Computed values

[PBE+D3(BJ)] trigonal ordered In₀.₂₅Ga₀.₇₅Te (P3m1), zinc on the gallium site (Zn_{Ga}) (site 1 of 3), sublattice concentration 1/12: ΔE_sub = 0.26 eV
[optB88-vdW] PtS2 (P-3m1), sheet, 1 layer: electron affinity (EA) = 4.87 eV
[PBEsol] tetragonal ordered Mg₀.₅Zn₀.₅O(110) (P4/mmm), 8.5 Å thin film: theoretical electronic band gap = 1.24 eV [experiment: Mg0.5Zn0.5O (alloy): band gap 4.5 eV (film, metastable solid solution)]
[PBE+D3(BJ)] rhombohedral Hg₂PI (R3m), two-dimensional crystal, 2 ML: average nearest-neighbor distance = 2.620 Å, geometric thickness (center to center of the outermost atoms) = 11.93 Å, mean interlayer d-spacing = 7.701 Å
[PBEsol] rhombohedral BaSrF₂I₂(112̄0) (R3̄m), 8.5 Å thin film: E_surf = 0.07 J/m^2
[MACE-MPA-0 (machine-learned potential)] MoS₂, bromine on the sulfur site (Br_{S}) in a sheet, sublattice concentration 1/24: ΔE_sub = 0.65 eV
[PBE] FeGa2Se4 (P-42m): unit-cell parameter a = 5.519 Å, unit-cell parameter c = 5.728 Å
[PBEsol] trigonal PbAs₂O₆(112̄0) (P3̄1m), 5.0 Å thin film: electron affinity (EA) = 3.60 eV
[revTPSS] orthorhombic Hf₃Si₃N₈ (Imm2): electron effective mass m* = 0.44 m_0
[LDA] tetragonal InLiO(110) (P4/mmm), 4.1 Å thin film: E_surf = 0.68 J/m^2
[PBEsol] monoclinic CdZn₃SO₃ (Pm), silver on the cadmium site (Ag_{Cd}), biaxially strained by +1.5% in the ordered crystal's own (001) plane, 1 out of 4: net spin magnetisation per cell = 1 Bohr magnetons, highest spin moment of any atom = 0.266 Bohr magnetons
[HSE06] zinc-blende HgSe(110), 17.4 Å thin film: valence band maximum below the vacuum level = 5.75 eV [experiment: HgSe (F-43m): ionisation energy 5.8 eV (photoelectric threshold)]
[rev-vdW-DF2] trigonal InAlSeTe (P3m1), two-dimensional crystal, 3 ML (remark: doubtful): electron affinity (EA) = 5.09 eV
[PBEsol] orthorhombic FeNiB(110) (Fmmm), 5.3 Å thin film (remark: doubtful): highest spin moment of any atom = 2.625 Bohr magnetons
[r²SCAN] ThCr2Si2-type BaFe₂As₂(101), 11.3 Å thin film (remark: doubtful): theoretical electronic band gap = 0.00 eV [experiment: bulk BaFe2As2 (phase not stated): band gap 0 eV (a metal, no gap)]
[PBE] Ge5Si (P63mc), neutral Ge vacancy (site 5 of 5), 48-atom cell (remark: doubtful): net spin magnetisation per cell = 0.222 Bohr magnetons, highest spin moment of any atom = 0.044 Bohr magnetons
[PBE] cubic AuLi₃ (Fm3̄m): unit-cell parameter a = 6.319 Å [experiment: a = 6.302 Å (diffraction)]
[LDA] tetragonal ordered Al₀.₄Ga₀.₆P(100) (I4̄m2), 3.9 Å thin film: electron affinity (EA) = 3.99 eV
[r²SCAN] trirutile CoTa₂O₆(001), 9.0 Å thin film: valence band maximum below the vacuum level = 6.02 eV
[PBEsol] tetragonal Ga₂AlP₂As (I4̄m2): theoretical electronic band gap = 1.34 eV
[r²SCAN] Li2TaNbO6 (R3), neutral Nb vacancy, 40-atom cell, from the pure elements (remark: doubtful: it includes the strain energy of another functional's geometry): formation enthalpy = 18.50 eV
[PBEsol] hexagonal Rh₂Al₅ (P6₃/mmc): unit-cell parameter a = 7.878 Å, unit-cell parameter c = 7.830 Å [experiment: a = 7.893, c = 7.854 Å (D8_11)]
[r²SCAN+D3(BJ)] monoclinic Hg₃Bi₂S₂Cl₈ (C2/m): E_form = -0.94 eV per atom
[r²SCAN] hexagonal Nb₂CrCo₃ (P6₃/mmc): mean density of states in a window of roughly ±0.4 eV centred on E_F = 1.138 states/eV per atom
[PBEsol] hexagonal PtAu(112̄0) (P6̄m2), 9.7 Å thin film: work function = 5.26 eV
[PBEsol] tetragonal ZrO₂ (P4₂/nmc), yttrium on the zirconium site (Y_{Zr}), sublattice concentration 1/8: ΔE_sub = 2.20 eV
[PBE] orthorhombic ordered Hf₀.₂₅Zr₀.₇₅Si₂ (C222), tungsten on the zirconium site (W_{Zr}) (next to 10 Si and 4 Zr), dopant: W, 16.7%: mean density of states in a window of roughly ±0.4 eV centred on E_F = 0.295 states/eV per atom
[PBEsol] trigonal LiCuInGaO₄ (P3m1) (remark: doubtful: it includes the strain energy of another functional's geometry): mixing enthalpy with respect to P3̄m1 Cu₂InGaO₄ and P3̄m1 Li₂InGaO₄ = -0.301 meV per atom
[LDA] L12 Ag₃Au: crystallographic density D_x = 13.37 g cm⁻³, average nearest-neighbor distance = 2.838 Å, unit-cell parameter a = 4.013 Å, mean interatomic distance between silver and its 12 nearest neighbouring atoms = 2.838 Å, mean interatomic distance between gold and its 12 nearest neighbouring atoms = 2.838 Å
[PBE] trigonal ScInAlN₃ (P3m1), neutral missing aluminum atom (v_{Al}), relative to the pure elements, supercell of 24 atoms (remark: doubtful: it includes the strain energy of another functional's geometry): formation enthalpy = 7.23 eV
[PBEsol] Co2HfSi2 (I4/mmm), (100) surface, 7.4 Å film: average nearest-neighbor distance = 2.315 Å, separation of the film's two opposite outermost atomic planes = 5.858 Å, minimum distance between any two atoms = 2.177 Å
[r²SCAN] C15 CaAl₂ (Fd3̄m), neutral carbon interstitial (Cᵢ), calculated in a cell of 24 atoms: largest displacement magnitude among host-lattice atoms = 0.352 Å